First-principles data

Within PBE+D3(BJ), trigonal ZrMo₂ReS₈ in P3m1, no. 156 is found to have a magnetic moment of 0.04 μB per atom.
Within rVV10, hexagonal Cu₂NiSe₃ in P6̄m2, no. 187 (at a pressure of 6 GPa) (remark: doubtful) is found to have a density of states within about 0.4 eV of the Fermi level of 0.626 states/eV per atom and a spin polarisation near the Fermi level of -10.29 %.
hexagonal Fe₃GeC₂ in P6₃/mmc, no. 194 was studied in PBE, where its formation energy equals 0.21 eV per atom.
trigonal HfPtS₂Se₂ in P3m1, no. 156 (uniaxially strained by +2% along [11̄00]) was studied in PBE+D3(BJ), where its volume equals 21.9 Å³ per atom.
Within LDA (VWN), rhombohedral ordered Sn₀.₇₅Ge₀.₂₅O₂ in R3̄, no. 148 is found to have a theoretical band gap of 0.82 eV.
hexagonal BaPtAl in P6̄m2, no. 187 was studied in PBEsol, where its formation energy equals -0.67 eV per atom.
Within r2SCAN, trigonal ScGaAl₂N₄ in P3m1, no. 156 (P3m1 ordered phase, 30% dissimilar pairs) (remark: doubtful: it includes the strain energy of another functional's geometry) is found to have a formation energy of -1.41 eV per atom.
triclinic V₄HCl in P1̄, no. 2 was studied in PBE, where its lattice constant a equals 2.771 Å, its lattice constant b equals 5.035 Å, its lattice constant c equals 5.268 Å, its density equals 5.514 g/cm³ and its mean distance to the nearest neighbour equals 2.155 Å.
trigonal CaSc₂Si₂O₈ in P3̄c1, no. 165 was studied in HSE06, where its theoretical smallest direct gap equals 6.339 eV.
monoclinic Cd₄SSeTe₂ in Pm, no. 6 was studied in Stillinger-Weber (force field), where its lowest optical phonon at the zone centre (negative if imaginary) equals 57.97 cm⁻¹.
Experimentally, Cu (Fm-3m) has a shear modulus of 46.4 GPa (polycrystal, 293 K, annealed electrolytic copper), a Young's modulus of 130 GPa (soft), a C11 of 176.2 GPa (0 K, adiabatic) and a C12 of 121.4 GPa (fcc). Within LDA, cubic Cu in Fm3̄m, no. 225 is found to have a density of states within about 0.2 eV of the Fermi level of 0.287 states/eV per atom, a mean Fermi velocity of 11.18 10⁵ m/s, a shear modulus (Hill average) of 63.82 GPa, a Young's modulus (Hill average) of 172.1 GPa, an elastic constant C11 of 232.9 GPa and an elastic constant C12 of 167.6 GPa.
Within LDA, orthorhombic Bi₂FeAlO₆ in Pmm2, no. 25 (biaxially strained by +2% in the (001) plane) (remark: not the ground state; doubtful) is found to have a hole mass (harmonic mean over directions) of 2.416 m_e.
Within PBEsol, cubic perovskite BaHfS₃ is found to have a volume of 24.3 Å³ per atom.
Within PBEsol, LaMn2Si2 in I4/mmm (-3% biaxial strain in the (001) plane) is found to have a strain normal to the (001) plane of 3.493 %.
Within PBE, trigonal Mg₄S₂SeTe in P3m1, no. 156 (biaxially strained by -3% in the (0001) plane) is found to have an energy relative to the unstrained cell of 13.13 meV/atom and a mean in-plane stress, positive in tension of -2.715 GPa.
trigonal In₃Ga₂AlN₆ in P3m1, no. 156 (uniaxially strained by -3% along [112̄0]) was studied in PBEsol, where its volume equals 13.1 Å³ per atom.
hexagonal Ni₄Bi₃Sb in P6̄m2, no. 187 was studied in WC, where its theoretical band gap equals 0.00 eV.
Within PBE, HfNbTi2Si4 in Pmmm (+2% biaxial strain in the (001) plane) is found to have a density of states within about 0.2 eV of the Fermi level of 0.583 states/eV per atom.
Experiment gives MgSO4 (Pnma) a highest zone-centre phonon of 1256 cm⁻¹ (powder, Raman spectroscopy). Within PBEsol, tetragonal MgSO₄ in I4̄, no. 82 (remark: without LO-TO splitting) is found to have a highest zone-center phonon of 1111 cm⁻¹.
Within r2SCAN, TaW4Mo3 in Cmmm (+1% uniaxial strain along [010]) is found to have a longest distance from Mo to its first shell of neighbours of 2.784 Å and a mean transverse strain of -0.282 %.
Within PBE+D3(BJ), hexagonal CaYNH₂ in P6̄m2, no. 187 (keeping the CaScNH₂ lattice) is found to have a density of states within about 0.2 eV of the Fermi level of 0.462 states/eV per atom.
trigonal WReSe₂Te₂ in P3m1, no. 156 was studied in PBE+rVV10L, where its volume equals 22.8 Å³ per atom.
orthorhombic Li₂HOI in Pnma, no. 62 was studied in PBE0@PBE, where its theoretical smallest direct gap equals 6.126 eV.
Within PBEsol, cubic AuPd₃ in Pm3̄m, no. 221 (keeping the AuAg₃ lattice) is found to have a bulk modulus of 110 GPa.
Experiment gives NaPt2 (Fd-3m) at ambient pressure a volume of 17.45 Å³/atom (diffraction). cubic Laves phase NaPt₂ (at a pressure of 2.5 GPa) was studied in PBE, where its volume equals 17.9 Å³ per atom.
Within r2SCAN, Cd2SnO4 in Imma (on the lattice of Zn2SnO4) (remark: doubtful) is found to have a hole mass (harmonic mean over directions) of 1.570 m_e.
Within SCAN, Bi3FeAl2O9 in P4/mmm (remark: doubtful) is found to have a largest spin moment on one atom of 3.961 μB.
Within TPSS, orthorhombic Ag₄Bi in Ccce, no. 68 (remark: doubtful: it includes the strain energy of another functional's geometry) is found to have a formation energy of 0.15 eV per atom.
orthorhombic Pd₅CoSi₂Ge in Amm2, no. 38 (uniaxially strained by -3% along [100]) was studied in LDA, where its density of states within about 0.2 eV of the Fermi level equals 0.454 states/eV per atom.
Within MACE-MPA-0 (machine-learned potential), orthorhombic Pb₂TiRuO₆ in Pmm2, no. 25 (under biaxial strain of +1.6% in the (001) plane, other dimensions fixed) is found to have an energy relative to the unstrained cell of 5.374 meV/atom and a mean in-plane stress, positive in tension of 3.978 GPa.
When InN (P63mc) is measured, the C12 is 104 GPa (wurtzite, 300 K). When InN (P63mc) is measured, the C11 is 225 GPa (film, grazing-incidence inelastic x-ray scattering), the C13 is 108 GPa (film, grazing-incidence inelastic x-ray scattering) and the C33 is 265 GPa (film, grazing-incidence inelastic x-ray scattering). Within LDA, wurtzite InN in P63mc is found to have a shear modulus (Hill average) of 56.48 GPa, a Young's modulus (Hill average) of 149.9 GPa, an elastic constant C11 of 226.9 GPa, an elastic constant C12 of 114.2 GPa, an elastic constant C13 of 94.48 GPa and an elastic constant C33 of 239.3 GPa.
Measurements on AgAl (R-3m) find a volume of 17.18 Å³/atom (diffraction). Within PBEsol, AgAl in P-6m2 is found to have a volume of 16.2 Å³ per atom.